Computed values

Task: estimate the PBEsol result for Zr$_3$GeO$_8$ [I$\bar{4}$2m] (biaxially strained by -2% in the (110) plane) (remark: without LO-TO splitting).
Answer: highest zone-center phonon frequency 755 cm-1

Q: What does r²SCAN give for PtAl$_3$ [Pm$\bar{3}$m] (remark: without LO-TO splitting)?
A: The highest zone-center phonon frequency is 359 cm-1.

Q: What does MACE-MPA-0 (machine-learned potential) give for NiRh$_2$AlC [P4/mmm] (remark: without LO-TO splitting)?
A: The highest zone-center phonon frequency is 503 cm-1.

Q: What does MACE-MPA-0+D3(BJ) (machine-learned potential) give for Sb$_4$O$_7$ [P$\bar{1}$] (remark: without LO-TO splitting)?
A: The highest zone-center phonon frequency is 739 cm-1.

Task: estimate the r²SCAN result for GaAl3N4 [R-3m] (+1.5% uniaxial strain along [1-100]) (remark: without LO-TO splitting).
Answer: highest zone-center phonon frequency 829 cm-1

Task: estimate the HSE06 result for SnNi$_2$Zr$_2$ [Cmmm] (biaxially strained by +0.75% in the (010) plane) (remark: without LO-TO splitting).
Answer: highest zone-center phonon frequency 247 cm-1

Task: estimate the r²SCAN result for Ba3Sc4O9 [R-3] (remark: without LO-TO splitting).
Answer: highest zone-center phonon frequency 724 cm-1

Q: What does MACE-MPA-0 (machine-learned potential) give for Mo$_2$Ti$_3$ [R$\bar{3}$m] (biaxially strained by +1% in the (0001) plane) (remark: without LO-TO splitting)?
A: The highest zone-center phonon frequency is 220 cm-1.

Q: What does PBEsol give for fluorite-type barium fluoride (biaxially strained by +1.6% in the (110) plane, cell otherwise fixed) (remark: without LO-TO splitting)?
A: The highest zone-center phonon frequency is 232 cm-1.
Experimentally, unstrained BaF2 (fluorite, Fm-3m) has a highest zone-centre phonon of 240.9 cm⁻¹ (single crystal, 300 K, Raman spectroscopy).

Q: What does GFN1-xTB (tight binding) give for B$_3$GaP$_4$ [P3m1] (remark: without LO-TO splitting)?
A: The highest zone-center phonon frequency is 729 cm-1.

Q: What does PET-MAD-S 1.6 (machine-learned potential) give for wurtzite SiGe [P6$_3$mc] (4 GPa) (remark: without LO-TO splitting)?
A: The highest zone-center phonon frequency is 436 cm-1.
In the lab, Si0.5Ge0.5 (diamond-type random alloy, Fd-3m) shows a highest zone-centre phonon of 490 cm⁻¹ (film, 300 K, Raman scattering).

Task: estimate the PBEsol result for LiZn$_9$ [P4/mmm] (remark: without LO-TO splitting).
Answer: highest zone-center phonon frequency 334 cm-1

Task: estimate the PBEsol result for LiBrF$_2$ [P6$_3$/mmc] (remark: without LO-TO splitting).
Answer: highest zone-center phonon frequency 527 cm-1

Task: estimate the PET-OMAD-S (machine-learned potential) result for Zn$_2$Pb$_3$S$_5$ [R$\bar{3}$m] (remark: without LO-TO splitting).
Answer: highest zone-center phonon frequency 261 cm-1

Task: estimate the HSE06 result for Ti$_2$N$_2$O [C2/m] (same cell size and shape as Hf$_2$N$_2$O) (remark: without LO-TO splitting).
Answer: highest zone-center phonon frequency 752 cm-1

Q: What does r²SCAN give for Ga$_6$P$_3$SbAs$_2$ [Cm] (remark: without LO-TO splitting)?
A: The highest zone-center phonon frequency is 368 cm-1.